{"formula": "MgZr3Pt2PdAl2", "sg": "Amm2", "case": "(110) surface, 6.9 Å film", "xc": "optPBE-vdW", "work function [eV]": 3.83}
{"formula": "ordered Nb₂W₀.₅Mo₂.₅", "sg": "P4/mmm, No. 123", "xc": "SevenNet-0 (machine-learned potential)", "volume [Å³ per atom]": 16.9}
{"formula": "Nb4ZnSnC2", "sg": "P-6m2", "case": "neutral C vacancy, 32-atom cell, from the pure elements", "xc": "DFT-HSE06", "remark": "doubtful: it includes the strain energy of another functional's geometry", "defect formation energy [eV]": 2.90}
{"formula": "La2Zn2Al3", "sg": "Cmcm", "case": "Y substituting for La (12-fold site), 25% Y", "xc": "HSEsol", "density of states within about 0.4 eV of the Fermi level [states/eV per atom]": 0.407}
{"formula": "monoclinic Cu₂SiS₃", "case": "B-on-Si substitution, 1/6 substitution", "observed": "undoped Cu2SiS3 (Cc): band gap = 2.56 eV (powder)", "xc": "DFT-HSE06", "calculated widest gap near the Fermi level [eV]": 2.509, "calculated gap between filled and empty levels [eV]": 0.000}
{"formula": "Sn2GeSi", "sg": "P-3m1", "xc": "r²SCAN+SOC", "remark": "doubtful: it includes the strain energy of another functional's geometry", "energy of formation [eV per atom]": 0.21}
{"formula": "LuYO₄(010) slab", "sg": "Cm, No. 8", "case": "d_slab = 7.3 Å", "xc": "DFT-HSE06", "mean distance to the nearest neighbour [Å]": 1.914, "distance between the film's outermost nuclei [Å]": 5.572, "shortest distance between two atoms [Å]": 1.439}
{"formula": "NiHfAs₂", "sg": "Pnma, No. 62", "xc": "DFT-PBEsol", "bulk modulus [GPa]": 132}
{"formula": "2H-ScCuO₂", "case": "Y-on-Sc substitution, 1/8 substitution", "xc": "SOGGA", "substitution energy [eV]": 0.27}
{"formula": "SrMgAgSn₂(100) slab", "sg": "I4̄m2, No. 119", "case": "d_slab = 13.8 Å", "xc": "PET-OMAD-S (machine-learned potential)", "surface energy [J/m²]": 0.73}
{"formula": "SnGe2Si5", "sg": "Pmm2", "xc": "DFT-HSE06", "calculated widest gap near the Fermi level [eV]": 0.862, "calculated gap between filled and empty levels [eV]": 0.862}
{"formula": "K₂FeRuS₆", "sg": "R3m, No. 160", "xc": "B3PW91", "volume [Å³ per atom]": 22.7}